DFT results

formula & space group & case & functional & volume per atom [Å^3/atom] & expt. \\
\hline
orthorhombic Au2SnSb (gold tin antimonide) & Pmn21 & - & r2SCAN & 23.9 & - \\
rhombohedral ScNb2N3 (scandium niobium nitride) & R-3m & - & r2SCAN & 10.7 & - \\
monoclinic Ag2CdGeTe2Se2 & C2 & - & r²SCAN+rVV10 & 28.6 & - \\
tetragonal Ti-Pd-Pb compound TiPdPb & P-4m2 & - & r2SCAN & 20.5 & - \\
orthorhombic LiRhGeO4 & Imma & - & r2SCAN & 10.4 & - \\
monoclinic K2Mg4Bi2TeSe & P21 & - & r²SCAN+rVV10 & 31.6 & - \\
monoclinic HgCdO2 (mercury cadmium oxide) & C2/m & - & r²SCAN+rVV10 & 15.0 & volume = 15.04 Å³/atom (diffraction) \\
ScWB3 & Cmcm & - & r2SCAN & 9.9 & - \\
rhombohedral IrPTe & R3 & - & HSE06 & 18.3 & - \\
wurtzite aluminium nitride & - & - & r²SCAN+rVV10 & 10.4 & volume = 10.43 Å³/atom (diffraction) \\
Sc7O6N & R-3 & - & r2SCAN & 11.1 & - \\
orthorhombic magnesium telluride & Pnnm & - & r²SCAN+rVV10 & 33.8 & MgTe (P63mc): volume = 32.42 Å³/atom (diffraction) \\
SiS2 & Fdd2 & - & r2SCAN & 25.6 & SiS2 (I-42d): volume = 21.34 Å³/atom (diffraction) \\
hexagonal W-Ru compound WRu3 & P-6m2 & - & r2SCAN & 14.1 & - \\
delta-dinickel silicide & - & - & r2SCAN & 10.7 & volume = 10.92 Å³/atom (diffraction) \\
monoclinic Y4Bi3O6F9 & Pc & spin-unpolarized & r2SCAN & 13.9 & - \\